Simulation summary

Ni₆FeCo₅ (Immm) by MEAM (force field) (remark: without LO-TO splitting) → highest zone-center phonon 317 cm-1
Mg₃RuPd₂Ge₃ (P6̄2m) by PET-OMAD-S (machine-learned potential) (remark: without LO-TO splitting) → highest zone-center phonon 276 cm-1
C6H6N2OS2 (P21), at 0.5 GPa by SevenNet-0+D3(BJ) (machine-learned potential) (remark: doubtful: it relaxed to a cell whose proportions differ from the given one's by over 8%; without LO-TO splitting) → highest zone-center phonon 3336 cm-1
CdHgSTe (P3m1), +1.5% biaxial strain in the (11-20) plane by PBEsol (remark: without LO-TO splitting) → highest zone-center phonon 235 cm-1
indium monoselenide, ultrathin sheet by PBEsol (remark: without LO-TO splitting) → highest zone-center phonon 226 cm-1
Ba2ZrPdO6 (Fm-3m) by MACE-MPA-0 (machine-learned potential) (remark: without LO-TO splitting) → highest zone-center phonon 653 cm-1
HgInPS (R3m) by PBEsol (remark: without LO-TO splitting) → highest zone-center phonon 322 cm-1
Lu8Fe2InGa5 (I4/mmm) by PET-OMat-S (machine-learned potential) (remark: without LO-TO splitting) → highest zone-center phonon 172 cm-1
GaAl₂N₃ (P3m1) by PBEsol (remark: without LO-TO splitting) → highest zone-center phonon 773 cm-1
K2OsRuF12 (C2) by SevenNet-0 (machine-learned potential) (remark: without LO-TO splitting) → highest zone-center phonon 625 cm-1
BeCu2I4 (I-42m) by MACE-MPA-0+D3(BJ) (machine-learned potential) (remark: without LO-TO splitting) → highest zone-center phonon 424 cm-1
CaIn₃ (Pm3̄m) by PBEsol (remark: without LO-TO splitting) → highest zone-center phonon 185 cm-1
AgNi₂IO₆ (R3) by PBEsol (remark: not the ground state; without LO-TO splitting) → highest zone-center phonon 564 cm-1
TiS (P63/mmc) by HSE06 (remark: without LO-TO splitting) → highest zone-center phonon 355 cm-1
CO2-III (Cmce), +1.5% biaxial strain in the (010) plane by r²SCAN+D3(BJ) (remark: without LO-TO splitting) → highest zone-center phonon 2390 cm-1 [expt.: CO2 (alpha-CO2 (cubic), Pa-3): highest zone-centre phonon 2344 cm⁻¹ (film, 65 K, infrared transmission spectroscopy)]
AgMgPS₂O₂ (C2) by PBEsol (remark: without LO-TO splitting) → highest zone-center phonon 1020 cm-1
InGe₂Te₃ (Immm) by PET-OMat-S (machine-learned potential) (remark: without LO-TO splitting) → highest zone-center phonon 130 cm-1
MnNi₃Co₂ (Amm2) by MEAM (force field) (remark: without LO-TO splitting) → highest zone-center phonon 296 cm-1
L10 NiFe by CHGNet 0.3.0 (machine-learned potential) (remark: without LO-TO splitting) → highest zone-center phonon 155 cm-1
K₂CaTiSe₄ (P2/m) by PET-MAD-S 1.6 (machine-learned potential) (remark: without LO-TO splitting) → highest zone-center phonon 258 cm-1
RuPdSb (F4̄3m) by PET-OMat-S (machine-learned potential) (remark: without LO-TO splitting) → highest zone-center phonon 213 cm-1
FeCo₄Mn (P6/mmm) by PBEsol (remark: without LO-TO splitting) → highest zone-center phonon 325 cm-1
KTlO (C2/m), under uniaxial strain of -2.4% in the [010] direction by PBEsol (remark: without LO-TO splitting) → highest zone-center phonon 361 cm-1
BiTeS (C2/m) by PET-OMAD-S (machine-learned potential) (remark: without LO-TO splitting) → highest zone-center phonon 202 cm-1
EuCa₂Sn₄ (Immm) by r2SCAN (remark: without LO-TO splitting) → highest zone-center phonon 195 cm-1
Fe7Pt3PdNi3 (P4mm) by r2SCAN (remark: without LO-TO splitting) → highest zone-center phonon 279 cm-1
trigonal Se (P3121), +4.5% uniaxial strain along [11-20] by LDA (remark: doubtful: it relaxed to a cell whose proportions differ from the given one's by over 8%; without LO-TO splitting) → highest zone-center phonon 204 cm-1 [expt.: unstrained Se (P3221): highest zone-centre phonon 237 cm⁻¹ (Raman-active A1 mode)]
SiSn (P63mc), +3% biaxial strain in the (0001) plane, other dimensions held by GFN1-xTB (tight binding) (remark: without LO-TO splitting) → highest zone-center phonon 331 cm-1
WMoRuIr₅ (Pmm2) by PET-OMAD-S (machine-learned potential) (remark: without LO-TO splitting) → highest zone-center phonon 223 cm-1
RbLiPb₂S₃ (Cm) by r2SCAN (remark: doubtful: it relaxed to a cell whose proportions differ from the given one's by over 8%; without LO-TO splitting) → highest zone-center phonon 408 cm-1
TiSe3 (Cmcm) by rev-vdW-DF2 (remark: without LO-TO splitting) → highest zone-center phonon 314 cm-1
CsNaPdSi2 (P-6m2) by PBEsol (remark: without LO-TO splitting) → highest zone-center phonon 663 cm-1